BaIr2P2 in I4/mmm was studied in PBEsol, where its density equals 9.979 g/cm³, its mean distance to the nearest neighbour equals 2.552 Å, its lattice constant a equals 3.940 Å, its lattice constant c equals 12.51 Å and its mean distance from the Ir site to its 4 nearest neighbours equals 2.356 Å. In the lab, it shows a = 3.946, c = 12.572 Å (ThCr2Si2-type tetragonal, ceramic, 300 K, powder XRD).
Within r²SCAN, WC-type TaC is found to have a density of states within about 0.2 eV of the Fermi level of 0.783 states/eV per atom, a mean Fermi velocity of 3.814 10⁵ m/s, a Drude plasma energy (mean over directions) of 5.509 eV, a Drude plasma energy (in the basal plane) of 6.003 eV, a Drude plasma energy (along c) of 4.355 eV and a resistivity times mean free path, ρλ (mean over directions) of 7.107 10⁻¹⁶ Ω m². When TaC (Fm-3m) is measured, the plasma energy is 7.9 eV (fit to optical phase data).
SrClF in F4̄3m was studied in r²SCAN (remark: doubtful: it includes the strain energy of another functional's geometry), where its energy of mixing from SrF2 and SrCl2 in the Fm-3m structure equals 203.6 meV/atom.
Within SevenNet-l3i5 (machine-learned potential), Al₃S₂ in R32 is found to have a lowest optical phonon at the zone centre (negative if imaginary) of 48.55 cm⁻¹.
Within r²SCAN, LaPd₂As₂ in I4/mmm is found to have a density of 8.510 g/cm³, a mean distance to the nearest neighbour of 2.689 Å, a lattice constant a of 4.333 Å, a lattice constant c of 10.43 Å and a mean distance from the As site to its 5 nearest neighbours of 2.545 Å.
WTaGe₂Si₂ in P4mm was studied in MACE-MPA-0 (machine-learned potential), where its bulk modulus equals 175 GPa.
Within LDA, Ga₃N₂Sb in I4̄m2 is found to have a formation energy of -0.2 eV/atom.
TiAgCuW in P4mm was studied in PBEsol, where its volume equals 15 Å³/atom.
Li2CuPb in F-43m (on the lattice of Li2CuSn) was studied in PET-OMat-S (machine-learned potential), where its shear modulus (Hill average) equals 28.60 GPa, its Young's modulus (Hill average) equals 74.42 GPa, its elastic constant C11 equals 78.56 GPa, its elastic constant C12 equals 54.11 GPa, its elastic constant C44 equals 49.94 GPa and its Poisson's ratio (Hill average) equals 0.301.
Tl₂SiF₆ in Fm3̄m (on the lattice of K2SiF6) was studied in HSE06@PBE, where its calculated band gap equals 5.7 eV.
IrO₂ in P4₂/mnm was studied in PBEsol, where its phonon-limited resistivity at 300 K equals 8 μΩ cm. In experiments on it, the resistivity is 49 μΩ cm (rutile, 300 K).
ordered Ga₀.₅Al₀.₅P in P3m1 (-1% biaxial strain in the (0001) plane) was studied in PBEsol, where its transverse speed of sound in a polycrystal equals 3.821 km/s and its elastic Debye temperature equals 466.8 K.
Heusler HfNi2Al in Fm-3m was studied in PET-OMAD-S (machine-learned potential), where its shear modulus (Hill average) equals 47.47 GPa, its Young's modulus (Hill average) equals 129.5 GPa, its elastic constant C11 equals 213.3 GPa, its elastic constant C12 equals 131.5 GPa, its elastic constant C44 equals 52.43 GPa and its Poisson's ratio (Hill average) equals 0.364.
In in I4/mmm (-1.2% uniaxial strain along [100]) was studied in r²SCAN (remark: doubtful: the k-mesh, or the interpolation on it, may be too coarse), where its energy relative to the unstrained cell equals -0.455 meV/atom and its uniaxial stress, positive in tension equals -0.180 GPa.
GaIn₂As₂Sb in I4̄m2 was studied in PET-OMat-S (machine-learned potential), where its shear modulus (Hill average) equals 23.20 GPa, its Young's modulus (Hill average) equals 59.72 GPa, its elastic constant C11 equals 80.40 GPa, its elastic constant C12 equals 22.84 GPa, its elastic constant C13 equals 36.86 GPa and its elastic constant C33 equals 67.08 GPa.
Within PBEsol, rhombohedral YOF (at 2.5 GPa) is found to have a volume of 13 Å³/atom. When YOF (R-3m) at ambient pressure is measured, the volume is 13.10 Å³/atom (diffraction).
Within PBEsol, KSnSb in P6₃mc is found to have a formation energy of -0.3 eV/atom.
tetragonal BaO2 in I4/mmm (+4.5% shear strain between [110] and [001]) was studied in GW (G₀W₀@PBE), where its calculated smallest direct gap equals 3.923 eV.
Nb₂VB₆ in R3̄m was studied in PBEsol, where its formation energy equals -0.8 eV/atom.
Within vdW-DF-C09, C15 ZrMo₂ (at 2.5 GPa) is found to have a volume of 18 Å³/atom. In experiments on ZrMo2 (Fd-3m) at ambient pressure, the volume is 18.20 Å³/atom (diffraction).
Within PBEsol, rock salt SrO in Fm3̄m (+1% biaxial strain in the (111) plane, other dimensions held) is found to have a calculated band gap of 3.2 eV. In the lab, unstrained SrO (NaCl type, Fm-3m) shows a band gap of 6.0 eV (approximate).
Within PET-OMAD-S (machine-learned potential), Sc₂NiPdSb₂ in P4̄m2 is found to have a transverse speed of sound in a polycrystal of 2.762 km/s and an elastic Debye temperature of 339.9 K.
LiCoSe2 in R-3m was studied in PET-OMAD-S (machine-learned potential), where its bulk modulus equals 59 GPa.
Within HSE06@PBE, Cs2GeCl6 in Fm-3m is found to have a calculated band gap of 3.5 eV.
Within PBEsol, cubic GaP is found to have a lattice constant a of 5.436 Å, a density of 4.165 g/cm³, a mean distance to the nearest neighbour of 2.354 Å and a mean distance from Ga to its 4 nearest neighbours of 2.354 Å. In the lab, it shows a = 5.45 Å (zinc blende) and a density of 4.15 g/cm³ (zincblende, single crystal, X-ray density, X-ray diffraction).
Within PBEsol, Al₂CGe in P6₃/mmc (remark: doubtful) is found to have a phonon-limited resistivity at 300 K of 34 μΩ cm.
BeZnS₂ in P4̄m2 (-3.6% uniaxial strain along [001]) was studied in MACE-MPA-0 (machine-learned potential), where its energy relative to the unstrained cell equals 5.125 meV/atom and its uniaxial stress, positive in tension equals -2.547 GPa.
Within r²SCAN, 3R-CaSi₂ in R3̄m is found to have a volume of 22 Å³/atom. In the lab, CaSi2 (P-3m1) shows a volume of 22.25 Å³/atom (diffraction).
Within r²SCAN, NbMo₂Al in P4/mmm is found to have a volume of 16 Å³/atom.
ordered Ge₀.₅Si₀.₅C in P4̄m2 (-1% uniaxial strain along [001]) was studied in PET-MAD-S 1.6 (machine-learned potential), where its energy relative to the unstrained cell equals 0.938 meV/atom and its uniaxial stress, positive in tension equals -2.735 GPa.
2H-LiNbS₂ in P6₃/mmc (-1.5% uniaxial strain along [0001]) was studied in PBEsol, where its lattice constant a equals 3.338 Å, its lattice constant c equals 12.66 Å, its density equals 4.457 g/cm³, its mean distance to the nearest neighbour equals 2.485 Å, its shortest distance from Nb to its first shell of neighbours equals 2.475 Å and its longest distance from Nb to its first shell of neighbours equals 2.475 Å. In the lab, unstrained LiNbS2 (P63/mmc) shows a = 3.331, c = 12.9 Å (diffraction).
Within PBEsol, purple plague (AuAl2) in Fm-3m (at 2.5 GPa) is found to have a volume of 18 Å³/atom. As measured, AuAl2 (Fm-3m) at ambient pressure has a volume of 18.00 Å³/atom (diffraction).